DFT results

[DFT-PBEsol] Li₂MnF₆ (space group P3̄m1, trigonal), under biaxial strain of -1% in the (0001) plane: max. atomic spin moment ms = 2.717 μ_B, total energy per atom referenced to zero strain = 1.204 meV per atom, ⟨σ∥⟩ (tension positive) = -1.169 GPa
[PET-OMat-S (machine-learned potential)] PtCu₂Al (space group R3̄m, rhombohedral): elastic stiffness constant C44 = 49.12 GPa, Voigt-Reuss-Hill Poisson ratio ν_VRH = 0.333, longitudinal wave velocity of the polycrystalline aggregate = 4.669 km/s, vt (polycrystal) = 2.335 km/s, Debye temperature ΘD from the average sound velocity = 326.1 K
[DFT-PBE] Pb₂CdSeTe₂ (space group I4mm, tetragonal), under biaxial strain of +2% in the (001) plane: total energy per atom referenced to zero strain = 6.894 meV per atom, ⟨σ∥⟩ (tension positive) = 1.725 GPa
[DFT-r2SCAN] LaAu₂Si₂ (space group I4/mmm, tetragonal), under biaxial strain of -1% in the (001) plane: a = 4.327 Å, cell length c = 10.34 Å, density = 10.11 g/cm3, mean nearest-neighbour distance = 2.632 Å, minimum first-shell coordination distance d_min of Au = 2.578 Å, d_max from Au to its first coordination shell = 2.578 Å; vs experiment: unstrained LaAu2Si2 (I4/mmm): a = 4.337, c = 10.18 Å (diffraction)
[DFT-HSE06] HfSnS2Se2, sheet (remark: doubtful: the step to a band edge, which was taken from another method's bands, may not hold here): ionization potential (IP) = 6.19 eV
[DFT-r2SCAN] Ni₂PdSn (space group Fm3̄m, cubic): DOS at EF = 0.555 states/eV per atom, mean magnitude of the group velocity on the Fermi surface = 6.176 10⁵ m/s
[DFT-PBEsol] MoB₄ (space group Immm, orthorhombic): a = 2.942 Å, b = 4.952 Å, cell length c = 5.759 Å, density = 5.508 g/cm3, mean nearest-neighbour distance = 1.861 Å, minimum first-shell coordination distance d_min of B = 1.775 Å; vs experiment: MoB4 (hexagonal): density 6.18 g/cm³ (theoretical density)
[GW (G0W0@PBE)] HfTiO4 (space group I-4m2), -2.4% biaxial strain in the (001) plane: theoretical smallest valence-to-conduction band gap at the same k-point = 4.460 eV
[DFT (LDA)] Sc₃BSn (space group Pm3̄m, cubic), uniaxial strain ε = -2% along [111]: average volume per atom = 18.6 Å³/atom; vs experiment: unstrained Sc3BSn (Pm-3m): volume 19.10 Å³/atom (diffraction)
[DFT-PBE] NaAgPdH₄ (space group P4/nmm, tetragonal): density = 4.722 g/cm3, mean nearest-neighbour distance = 1.881 Å, a = 5.236 Å, cell length c = 6.191 Å
[BLYP] KLaNb2Se6 (space group P4/mmm): mean density of states in a window of roughly ±0.2 eV centred on EF = 0.502 states/eV per atom
[SevenNet-l3i5 (machine-learned potential)] Na₂HCl (space group R3̄m, rhombohedral): elastic stiffness constant C44 = 12.09 GPa, Voigt-Reuss-Hill Poisson ratio ν_VRH = 0.273, longitudinal wave velocity of the polycrystalline aggregate = 4.697 km/s, vt (polycrystal) = 2.626 km/s, Debye temperature ΘD from the average sound velocity = 323.7 K
[DFT-r2SCAN] HfNb₂CN₂ (space group P3m1, trigonal), under biaxial strain of +2% in the (112̄0) plane: mean density of states in a window of roughly ±0.2 eV centred on EF = 0.428 states/eV per atom, total energy per atom referenced to zero strain = 14.25 meV per atom, ⟨σ∥⟩ (tension positive) = 9.968 GPa
[DFT-PBE] Y2Ni3PCl (space group R3m), -2% uniaxial strain along [0001]: average volume per atom = 17.5 Å³/atom
[DFT-PBEsol] tetragonal Sr₂MgWO₆, +1.6% uniaxial deformation along [001], cell otherwise fixed (remark: doubtful): hole eff. mass (directional harmonic avg.) = 2.075 mₑ
[DFT-PBEsol] MgMnO₂ (space group R3̄m, rhombohedral) (remark: not the ground state): lowest zone-centre optic mode frequency (negative when imaginary) = 153.1 cm^-1
[PET-OMAD-S (machine-learned potential)] LaHg₃ (space group Pm3̄m, cubic): lowest zone-centre optic mode frequency (negative when imaginary) = 43.36 cm^-1
[DFT-PBE] Sc₂CuSiN₄ (space group P6̄m2, hexagonal): mean density of states in a window of roughly ±0.2 eV centred on EF = 0.499 states/eV per atom
[PBE0] CdInAlO₄ (space group R3m, rhombohedral): theoretical energy gap = 3.06 eV
[DFT-PBEsol] TiTa₂NbC₄ (space group R3m, rhombohedral), under biaxial strain of -1% in the (0001) plane: mean density of states in a window of roughly ±0.2 eV centred on EF = 0.305 states/eV per atom, total energy per atom referenced to zero strain = 4.355 meV per atom, ⟨σ∥⟩ (tension positive) = -6.536 GPa
[HSE06@PBE] Zn₂SSe (space group P3m1, trigonal), uniaxial strain ε = -1.5% along [0001]: theoretical energy gap = 2.71 eV
[DFT-PBEsol] CdCo₄O₅ (space group Cm, monoclinic) (remark: doubtful): magnetization M = 1.02 μB/atom
[PET-OMAD-S (machine-learned potential)] Li₄Cl₃Br (space group Cmmm, orthorhombic), uniaxial strain ε = -3% along [100]: total energy per atom referenced to zero strain = 2.865 meV per atom, stress along the uniaxial loading direction (positive for tension) = -1.866 GPa
[rSCAN] YSc4GaN6 (space group P4mm) (remark: doubtful: it includes the strain energy of another functional's geometry): formation energy = -1.75 eV atom⁻¹
[DFT-PBEsol] FeAl (space group Pm3̄m, cubic): K0 = 191 GPa; vs experiment: bulk modulus 150 GPa (B2)
[DFT-PBEsol] Ge₃Si₃N₈ (space group P6̄, hexagonal), under biaxial strain of -2.25% in the (0001) plane: CBM effective mass = 0.39 mₑ
[DFT-PBEsol] Mg₃Al₂N₄ (space group C2/c, monoclinic), uniaxial strain ε = +1.2% along [100]: total energy per atom referenced to zero strain = 0.518 meV per atom, stress along the uniaxial loading direction (positive for tension) = 1.330 GPa
[DFT-PBE] Ni₃Pt (space group P6̄m2, hexagonal), keeping the Ni₃Fe lattice: mean nearest-neighbour distance = 2.424 Å, ⟨d⟩ from the Pt site to its 12 NNs = 2.556 Å
[DFT-r2SCAN] TaVN₂ (space group P6̄, hexagonal), uniaxial strain ε = +1.5% along [11̄00]: mean density of states in a window of roughly ±0.4 eV centred on EF = 0.277 states/eV per atom, total energy per atom referenced to zero strain = 2.943 meV per atom, stress along the uniaxial loading direction (positive for tension) = 6.067 GPa
[PBE+D3(BJ)] In3GaSe4 (space group P3m1), -2% biaxial strain in the (10-10) plane (remark: doubtful: the gap is so narrow that the bands may be inverted): CBM effective mass = 0.05 mₑ
[DFT-PBEsol] Sn₂GeSiO₈ (space group Cmm2, orthorhombic), under biaxial strain of -1.2% in the (010) plane: a = 6.330 Å, b = 6.452 Å, cell length c = 5.955 Å, density = 6.364 g/cm3, mean nearest-neighbour distance = 1.863 Å, minimum first-shell coordination distance d_min of Si = 1.781 Å
[DFT-PBE] Ba₂InNbO₆ (space group P4/mmm, tetragonal): average volume per atom = 14.9 Å³/atom